| formula | space group | case | functional | remark | result | experimental value |
|---|---|---|---|---|---|---|
| In3GaP2Sb2 | Cm | - | HSE06 | - | calculated Eg^dir 0.331 eV | - |
| Ca₆Se₃S₂ | C2/m | - | r²SCAN | - | formation enthalpy -2.12 eV per atom | - |
| HfGeO4 | I41/amd | - | r²SCAN | - | maximum phonon frequency at Γ (simulation cell) 921.5 cm^-1 | - |
| ScBiAs₂O₈ | Pnc2 | - | GAM | doubtful: it includes the strain energy of another functional's geometry | excess enthalpy over a mechanical mixture of Pbcn BiAsO₄ and Pbcn ScAsO₄ 26.34 meV per atom | - |
| Ba₄SbTe₂Cl | I4/mmm | - | vdW-DF-cx | - | wavenumber of the lowest-lying optical phonon at the Brillouin zone centre (negative if imaginary) 40.79 cm^-1 | - |
| BaGa₂SeSTe₂ | Ama2 | - | PBEsol | - | bulk modulus K 28 GPa | - |
| PdNiIn₂ | P4/mmm | - | vdW-DF-cx | - | formation enthalpy -0.26 eV per atom | - |
| Cu₅Si | Cmmm | - | HSE06 | - | mean atomic volume 12.0 Å³ per atom | - |
| Al5As3Sb2 | Imm2 | +3% biaxial strain in the (001) plane, other dimensions held | r2SCAN0 | - | calculated Eg^dir 2.404 eV | - |
| AgScO2 | R-3m | - | PBEsol | - | volumetric mass density 4.843 g/cm^3; mean NN distance 2.006 Å; lattice parameter along the a axis 3.560 Å; lattice constant c 17.32 Å; mean bond length between the Ag site and its 6 nearest neighbours 2.272 Å | a = 3.211, c = 18.538 Å (3-layer polytype, powder) |
| Cs₂Sn₂PSb | P3m1 | - | PBEsol | - | formation enthalpy -0.33 eV per atom | - |
| V₄SiTe₈ | F4̄3m | - | PBEsol | - | formation enthalpy -0.29 eV per atom | - |
| ZrPtS₂Se₂ | C2/m | - | evGW@r2SCAN | - | calculated energy gap 1.18 eV | - |
| W₃TiV₂C₆ | P3m1 | - | PET-OMAD-S (machine-learned potential) | - | mean atomic volume 9.7 Å³ per atom | - |
| ordered Hf₀.₅Zr₀.₅Cu₂ | F4̄3m | - | PBEsol | without LO-TO splitting | maximum zone-center phonon frequency (no LO-TO splitting) 296 cm^-1 | - |
| FeSi₂ | I4/mcm | - | r2SCAN+rVV10 | not the ground state | magnetic moment per atom 0.39 μ_B/atom | - |
| SrV2O6 | C2/m | - | PET-MAD-S 1.6 (machine-learned potential) | - | mean atomic volume 13.1 Å³ per atom | SrV2O6 (Pnma): volume = 12.49 Å³/atom (diffraction) |
| Sr₂CuZn | R3m | uniaxial strain ∥ [112̄0]: +1.2% | r²SCAN | - | wavenumber of the lowest-lying optical phonon at the Brillouin zone centre (negative if imaginary) 63.41 cm^-1 | - |
| Ba2AuP | Fm-3m | - | B1WC | - | calculated energy gap 1.18 eV | - |
| AgAuIn₂Bi₂ | F222 | - | r2SCAN+SOC | - | near-Fermi-level density of states (DOS, window half-width ≈ 0.2 eV) 0.419 states/eV per atom | - |
| SrTaP2O8 | C2/m | +1% biaxial strain in the (001) plane | WC | - | near-Fermi-level density of states (DOS, window half-width ≈ 0.4 eV) 0.401 states/eV per atom | - |
| SnPtS₂Se₂ | P3̄m1 | - | HSEsol | - | calculated energy gap 0.75 eV | - |
| BaLaNi₂Bi₂ | P3̄m1 | - | HSE06 | - | wavenumber of the lowest-lying optical phonon at the Brillouin zone centre (negative if imaginary) 54.57 cm^-1 | - |
| Cs₂Cd₂BrCl₅ | Cm | - | PET-MAD-S 1.6 (machine-learned potential) | - | mean atomic volume 30.0 Å³ per atom | - |